Task: estimate the DFT (r2SCAN) result for the lithium tantalum nitride Li2Ta3N5 (space group C2/m, #12).
Answer: calculated bandgap energy 0.00 eV

Task: estimate the hybrid DFT (HSE06) result for ordered ZnTe0.875Se0.125 (space group P-42m, #111).
Answer: calculated bandgap energy 2.22 eV

Q: What does r2SCAN0 give for the barium strontium oxide BaSr2O3 (space group P-3m1, #164)?
A: The calculated bandgap energy is 5.14 eV.

Q: What does hybrid DFT (HSE06) give for Cu2GeS2Te2Zn (space group P1, #1)?
A: The calculated bandgap energy is 1.15 eV.

Task: estimate the hybrid DFT (HSE06) result for Nd2O4 (space group C2/m, #12) (remark: 4f levels left out).
Answer: calculated bandgap energy 5.27 eV

Task: estimate the hybrid DFT (HSE06) result for AlGdO3 perovskite (space group Pnma, #62).
Answer: calculated bandgap energy 6.83 eV
Experimentally, it has an optical gap of 7.08 eV (host exciton energy).

Task: estimate the DD-r2SCANH with spin-orbit coupling result for the strontium titanium nitride SrTiN2 (space group P4/nmm, #129).
Answer: calculated bandgap energy 2.09 eV
Measurements on SrTiN2 (P4/nmm) find a band gap of 1.63 eV (polycrystal, optical absorption edge).

Q: What does DFT (r2SCAN) give for the yttrium aluminum oxide Y4Al2O (space group I4/mmm, #139)?
A: The calculated bandgap energy is 0.00 eV.

Q: What does hybrid DFT (HSE06) give for the magnesium vanadium oxide MgVO3 (space group Cmcm, #63)?
A: The calculated bandgap energy is 4.19 eV.

Q: What does DFT (r2SCAN) give for W2N3 (space group P63/mmc)?
A: The calculated bandgap energy is 0.00 eV.

Q: What does DD-RSH-CAM with spin-orbit coupling give for zinc-blende BeTe?
A: The calculated bandgap energy is 2.64 eV.
As measured, BeTe (F-43m) has a band gap of 2.8 eV (zinc blende, 300 K, indirect, optical reflection).

Task: estimate the HSE06+D3 result for OTeTh (space group P4/nmm, #129).
Answer: calculated bandgap energy 0.54 eV
As measured, OTeTh (P4/nmm) has an optical gap of 1.45 eV (at an unstated temperature, by optical absorption, on a single crystal).

Task: estimate the HSEsol result for the indium sulfide In2S (space group R-3m, #166).
Answer: calculated bandgap energy 0.00 eV

Task: estimate the hybrid DFT (HSE06) result for rutile GeO2 (space group P4_2/mnm, #136).
Answer: calculated bandgap energy 3.65 eV
In experiments on it, the band gap is 4.6 eV (rutile).

Q: What does hybrid DFT (HSE06) give for the potassium sodium indium antimonide K2NaInSb2 (space group Cmce, #64)?
A: The calculated bandgap energy is 1.27 eV.

Q: What does hybrid DFT (HSE06) give for Lu2O3 (space group Ia-3)?
A: The calculated bandgap energy is 5.36 eV.
Measurements on Lu2O3 (Ia-3) find a band gap of 5.79 eV (optical spectra).